Computed values

Crystal & Symmetry & experimental value & Theory & Remark & Result \\
\hline
monoclinic PdO2H & P21 & - & HSE & - & site magnetic moment (max.) 0.56 μB; magnetization 0.00 T \\
orthorhombic CrK2O3 & Cmc21 & - & r²SCAN & the magnetic order is undecided & site magnetic moment (max.) 1.49 μB; magnetization 0.21 T; energetic preference for ferromagnetism over the lowest-lying alternative ordering 0.0 meV per magnetic atom \\
orthorhombic BeMn2B2 & Cmmm & - & r²SCAN & - & site magnetic moment (max.) 2.29 μB; Fermi-level spin polarization magnitude 0.0 % \\
tetragonal Cr4CsO8 & I4/m & - & r2SCAN+U & - & site magnetic moment (max.) 2.03 μB; magnetization 0.71 T; Fermi-level spin polarization magnitude 100 %; energetic preference for ferromagnetism over the lowest-lying alternative ordering 35 meV per magnetic atom \\
AgFeS2 & I-42d & - & r²SCAN & - & site magnetic moment (max.) 3.39 μB; magnetization 0.00 T; energetic preference for ferromagnetism over the lowest-lying alternative ordering -484 meV per magnetic atom \\
FeGeN2 & Pna21 & - & r²SCAN & - & site magnetic moment (max.) 3.09 μB; magnetization 0.00 T; energetic preference for ferromagnetism over the lowest-lying alternative ordering -123.8 meV per magnetic atom \\
orthorhombic NiDyO3 & Pnma & - & GGA-PBE & 4f moments left out & site magnetic moment (max.) 0.77 μB; magnetization 0.22 T; Fermi-level spin polarization magnitude 50 %; energetic preference for ferromagnetism over the lowest-lying alternative ordering 10 meV per magnetic atom \\
hexagonal CrTiAs2 & P-6m2 & - & GGA-PBEsol & - & site magnetic moment (max.) 2.24 μB; magnetization 0.00 T; Fermi-level spin polarization magnitude 0.0 %; energetic preference for ferromagnetism over the lowest-lying alternative ordering -20 meV per magnetic atom \\
hexagonal Pd2FeSc3Y3 & P-62m & - & GGA-PBE & - & site magnetic moment (max.) 1.15 μB; magnetization 0.01 T; Fermi-level spin polarization magnitude 3 %; energetic preference for ferromagnetism over the lowest-lying alternative ordering 9.6 meV per magnetic atom \\
orthorhombic InCo4As3 & Imm2 & - & r²SCAN & - & site magnetic moment (max.) 0.66 μB; magnetization 0.00 T; Fermi-level spin polarization magnitude 0.0 % \\
ZrMnNi2Sb2 & I-42d & - & r²SCAN & - & site magnetic moment (max.) 4.17 μB; magnetization 0.00 T; energetic preference for ferromagnetism over the lowest-lying alternative ordering -22 meV per magnetic atom \\
tetragonal Cr2KF5 & P4/mmm & - & GGA-PBE & - & site magnetic moment (max.) 2.68 μB; magnetization 0.00 T; energetic preference for ferromagnetism over the lowest-lying alternative ordering -247 meV per magnetic atom \\
Zr2TiTe2 & I4/mmm & - & r2SCAN+D4 & - & site magnetic moment (max.) 1.31 μB; magnetization 0.00 T; Fermi-level spin polarization magnitude 0.0 %; energetic preference for ferromagnetism over the lowest-lying alternative ordering -154 meV per magnetic atom \\
tetragonal CrCu2O5 & I41/a & - & r²SCAN & - & site magnetic moment (max.) 0.57 μB; magnetization 0.00 T; energetic preference for ferromagnetism over the lowest-lying alternative ordering -19 meV per magnetic atom \\
tetragonal Heusler FeRh2Sb & - & FeRh2Sb (phase not stated): saturation moment per atom = 0.7 μB (77 K, in 7 kOe) & GGA-PBE & - & site magnetic moment (max.) 2.94 μB; magnetization 0.65 T; Fermi-level spin polarization magnitude 36 %; energetic preference for ferromagnetism over the lowest-lying alternative ordering 68 meV per magnetic atom \\
UBiPo & I4/mmm & - & r2SCAN+rVV10 & - & site magnetic moment (max.) 2.75 μB; magnetization 0.00 T; Fermi-level spin polarization magnitude 0.0 %; energetic preference for ferromagnetism over the lowest-lying alternative ordering -9 meV per magnetic atom \\
monoclinic MoFeLaO6 & C2/m & - & r2SCAN+U & - & site magnetic moment (max.) 3.98 μB; magnetization 0.00 T; energetic preference for ferromagnetism over the lowest-lying alternative ordering -12 meV per magnetic atom \\
orthorhombic IrNiMn & Imm2 & - & GGA-PBE & - & site magnetic moment (max.) 2.43 μB; magnetization 0.00 T; Fermi-level spin polarization magnitude 0.0 %; energetic preference for ferromagnetism over the lowest-lying alternative ordering -165 meV per magnetic atom \\
VNiAs & Pnma & - & r²SCAN & - & site magnetic moment (max.) 1.80 μB; magnetization 0.00 T; Fermi-level spin polarization magnitude 0.0 %; energetic preference for ferromagnetism over the lowest-lying alternative ordering -71 meV per magnetic atom \\
Fe7Pd5 & P4/mmm & - & r²SCAN & - & site magnetic moment (max.) 3.58 μB; magnetization 1.63 T; Fermi-level spin polarization magnitude 57 %; energetic preference for ferromagnetism over the lowest-lying alternative ordering 27 meV per magnetic atom \\
rhombohedral CrFeO2 & R-3m & - & r2SCAN+U & - & site magnetic moment (max.) 2.97 μB; magnetization 1.59 T; Fermi-level spin polarization magnitude 22 %; energetic preference for ferromagnetism over the lowest-lying alternative ordering 11.2 meV per magnetic atom \\
orthorhombic MnBe2O3 & Pca21 & - & r2SCAN+U+rVV10 & the magnetic order is undecided & site magnetic moment (max.) 4.10 μB; magnetization 0.00 T; energetic preference for ferromagnetism over the lowest-lying alternative ordering -22.8 meV per magnetic atom \\
rhombohedral Ru2CaSi & R-3m & - & r²SCAN & - & site magnetic moment (max.) 0.71 μB; magnetization 0.00 T; Fermi-level spin polarization magnitude 0.0 %; energetic preference for ferromagnetism over the lowest-lying alternative ordering -10 meV per magnetic atom \\
orthorhombic ReCrScB6 & Pmma & - & GGA-PBE & - & site magnetic moment (max.) 1.58 μB; magnetization 0.23 T; Fermi-level spin polarization magnitude 22 %; energetic preference for ferromagnetism over the lowest-lying alternative ordering 7 meV per magnetic atom \\
triclinic Cr3Tl2F9 & P1 & - & r2SCAN+U & - & site magnetic moment (max.) 3.08 μB; magnetization 0.00 T; energetic preference for ferromagnetism over the lowest-lying alternative ordering -2 meV per magnetic atom \\
hexagonal RuK2O4 & P-62m & - & r²SCAN & - & site magnetic moment (max.) 0.81 μB; magnetization 0.00 T; energetic preference for ferromagnetism over the lowest-lying alternative ordering -79.2 meV per magnetic atom \\
trigonal Mn2BaAs2 & P-3m1 & Mn2BaAs2 (ThCr2Si2 type, I4/mmm): ordered moment = 3.9 μB (for Mn) & r2SCAN+rVV10 & - & site magnetic moment (max.) 4.07 μB; magnetization 0.00 T; energetic preference for ferromagnetism over the lowest-lying alternative ordering -278 meV per magnetic atom \\
Mg5Co2O7 & C2/m & - & r2SCAN+U & - & site magnetic moment (max.) 2.59 μB; magnetization 0.00 T; energetic preference for ferromagnetism over the lowest-lying alternative ordering -48 meV per magnetic atom \\
La2MnSiN4 & P2221 & - & r²SCAN & - & site magnetic moment (max.) 3.43 μB; magnetization 0.00 T; energetic preference for ferromagnetism over the lowest-lying alternative ordering -233 meV per magnetic atom \\
Cu3MoO6 & P1 & - & r²SCAN & - & site magnetic moment (max.) 0.61 μB; magnetization 0.00 T; energetic preference for ferromagnetism over the lowest-lying alternative ordering -22 meV per magnetic atom \\
trigonal Fe4KO7 & P312 & - & r²SCAN & - & site magnetic moment (max.) 3.56 μB; magnetization 0.00 T; Fermi-level spin polarization magnitude 0.0 %; energetic preference for ferromagnetism over the lowest-lying alternative ordering -412.5 meV per magnetic atom \\
KFeHfTe4 & Cm & - & r²SCAN & - & site magnetic moment (max.) 3.41 μB; magnetization 0.00 T; energetic preference for ferromagnetism over the lowest-lying alternative ordering -213 meV per magnetic atom \\